DFT results

Calculations on O3SnZn in R-3c with HSE yield a calculated smallest direct gap of 3.145 eV and a hole mass (harmonic mean over directions) of 2.461 m_e. As measured, O3SnZn (R-3) has a band gap of 3.7 eV (powder, optical absorption).
Calculations on O4SnSr2 in P42/ncm (+3.6% biaxial strain in the (001) plane) with rigid-ion Morse (force field) (remark: doubtful) yield an energy relative to the unstrained cell of 21.28 meV/atom and a mean in-plane stress, positive in tension of 5.754 GPa.